In2S3 [R-3c], (11-20) surface, 13.1 Å film / r²SCAN / valence band maximum below the vacuum level 6.45 eV
AlB2P2As [P2_1, monoclinic], neutral As-on-P antisite defect (As_P) (next to 4 B), 48-atom supercell, elemental reference states / r²SCAN / formation energy 0.38 eV
AgAuHf(100) slab [P4/nmm, tetragonal], 8.6 Å thin film / PET-OMAD-S (machine-learned potential) / surface energy σ 1.76 J/m2
Ga6P3AsSb2 [P3m1, trigonal], Sn at the Sb position (Sn_Sb) (site 2 of 2), 1 of 6 replaced / LDA (remark: doubtful: it includes the strain energy of another functional's geometry) / substitution energy E_sub 0.48 eV
VPO4F [C2/c, monoclinic], Ti at the vanadium position (Ti_V), 1 of 4 replaced / r²SCAN / net magnetic moment of the simulation cell (spin only) 3.001 μB / maximum local spin moment 1.008 μB
PdYGe2(001) slab [Cmcm, orthorhombic], 8.5 Å thin film / mBEEF / calculated energy band gap 0.00 eV
ordered W0.75Mo0.25S1.75Se0.25 [Pm, monoclinic] / r2SCAN+rVV10 / cell length a 5.518 angstrom / unit-cell edge length b 3.187 angstrom / c-axis lattice parameter 12.58 angstrom
Pt4TiS3Se7 [Cm, monoclinic], Sb at the Se position (Sb_Se) (site 5 of 7), doped with 14.3% antimony / LDA / density of electronic states g(E) within roughly 0.4 eV on either side of the Fermi level 0.247 states/eV per atom
δ-WN, Y at the W position (Y_W), 1 of 18 replaced / PBEsol / substitution energy E_sub -2.70 eV
MoNCl3 [P-1, triclinic], free-standing 2D crystal, 2-layer slab / HSE06 / EA 5.81 eV
HgCd2Te3(010) slab [Imm2, orthorhombic], 13.8 Å thin film / optB86b-vdW (remark: doubtful: it includes the strain energy of another functional's geometry) / surface energy σ 0.35 J/m2
GaMgNO(100) slab [Pca2_1, orthorhombic], 14.0 Å thin film / SOGGA / EA 3.33 eV
rock-salt USb / PBEsol / total magnetic moment per atom 1.31 Bohr magnetons per atom
ordered W0.4Mo0.6S0.4Se1.6 [Cm, monoclinic] / rVV10 (remark: doubtful) / electron effective mass m* 0.67 mₑ
La2AsTe [R3m, rhombohedral], P at the Te position (P_Te), 1 of 13 replaced / PBEsol / density of electronic states g(E) within roughly 0.4 eV on either side of the Fermi level 0.513 states/eV per atom
NbSn3S8 [C2/m] / rVV10 / lowest optical-branch frequency at the BZ center (negative for an imaginary mode) -69.16 1/cm
Al4Cu2Co [C2/m, monoclinic] / r²SCAN / shortest nearest-neighbor distance 2.481 angstrom
CdZnS2 [Pmc21], (110) surface, 6.8 Å film / HISS / valence band maximum below the vacuum level 6.94 eV
Sn2CdPbS4 [Imma, orthorhombic] / PBEsol / density 6.120 g/cm^3 / mean nearest-neighbour (NN) spacing 2.822 angstrom / cell length a 8.054 angstrom / unit-cell edge length b 8.087 angstrom / c-axis lattice parameter 11.42 angstrom / S–neighbour distance averaged over the 6 closest atoms 2.855 angstrom
Bi2AgPt(10-10) slab [P-3m1, trigonal], 11.5 Å thin film / r2SCAN+SOC / density of electronic states g(E) within roughly 0.2 eV on either side of the Fermi level 0.417 states/eV per atom
Hf2NbPd9 [P4/mmm], Mo substituting for Hf, 1 in 4 / PBEsol / substitution energy E_sub 3.48 eV
Ag2BaGe2(100) slab [I4/mmm, tetragonal], 9.1 Å thin film / r²SCAN / surface energy σ 0.82 J/m2
ordered TaPtAl0.25In0.75 [P-43m, cubic] / r²SCAN / atomic volume 19.6 Å^3/atom
Al5W2(100) slab [P4/mbm, tetragonal], 13.7 Å thin film / r²SCAN (remark: doubtful) / density of electronic states g(E) within roughly 0.2 eV on either side of the Fermi level 0.481 states/eV per atom
Mn2BaGe2(100) slab [I4/mmm, tetragonal], 6.0 Å thin film / PBEsol / surface energy σ 1.15 J/m2
Nb5HfC4 [P-1, triclinic], neutral C vacancy defect (Vac_C) (next to 2 Hf and 4 Nb), supercell of 30 atoms / r²SCAN / density of electronic states g(E) within roughly 0.4 eV on either side of the Fermi level 0.475 states/eV per atom
BiSn3Au3 [R-3, rhombohedral] / PBEsol / atomic volume 25.5 Å^3/atom
columbite TiO2(110) slab, 7.0 Å thin film / PBEsol / valence band maximum below the vacuum level 7.54 eV [measured: TiO2 (P42/mnm): ionisation energy = 8.2 eV ((110) face)]
In5AlP6 [Pmm2], neutral Al-on-P antisite (site 3 of 4), 24-atom cell, from the pure elements / r2SCAN+D4 (remark: doubtful: it includes the strain energy of another functional's geometry) / formation energy 3.00 eV
Bi2Sb2Te3 [R-3m, rhombohedral], neutral Sb vacancy defect (Vac_Sb), 28-atom supercell, elemental reference states / PBEsol / formation energy 0.92 eV
ordered Ta2W2.5Mo0.5(110) slab [P4/mmm, tetragonal], 9.0 Å thin film / HSE06 / calculated energy band gap 0.00 eV
Al2Ni2Co(0001) slab [R-3m, rhombohedral], 9.7 Å thin film / HSE06 / density of electronic states g(E) within roughly 0.2 eV on either side of the Fermi level 0.250 states/eV per atom / spin polarization P close to the Fermi level 4.61 % / maximum local spin moment 1.721 μB